Calculated properties

Formula  Symmetry  System  Theory  Result  lab value
C15 HfNi2  Fd-3m  -  DFT (r2SCAN)  nearest-neighbor distance averaged over all atoms 2.567 Å; unit-cell parameter a 6.864 Å; mean bond length between the Ni site and its 6 nearest neighbours 2.427 Å  a = 6.906 Å (diffraction)
TiGeO4  Cmmm  on the lattice of SnGeO4  DFT (r2SCAN)  nearest-neighbor distance averaged over all atoms 1.959 Å; mean bond length between the Ti site and its 6 nearest neighbours 2.003 Å  -
PrCuO3  R-3c  +2.25% shear strain between [11-20] and [0001]  DFT (PBEsol)  nearest-neighbor distance averaged over all atoms 2.018 Å; minimum distance from Pr to its nearest neighbors 2.223 Å; maximum distance from Pr to its first-shell neighbors 2.233 Å  -
CrCsSO$_6$  #149  spins 120° spiral  DFT (PBEsol)  nearest-neighbor distance averaged over all atoms 1.840 Å  -